According to RPBE, ordered Hf0.4Ti0.6N (R-3m) has a calculated band-gap energy of 0.00 eV.
At the GGA-PBE level, KScTi2O6 (Pmm2) shows a calculated band-gap energy of 2.97 eV.
Experiment gives LaAlO3 (R-3c) a band gap of 5.6 eV (single crystal, optical measurement). At the HSE06@PBE level, LaAlO3 (Imma) shows a calculated band-gap energy of 5.49 eV.
At the HSE06@PBE level, ordered Ge0.8125Si0.1875 (Cm) (-1% [010] uniaxial strain) shows a calculated band-gap energy of 0.70 eV.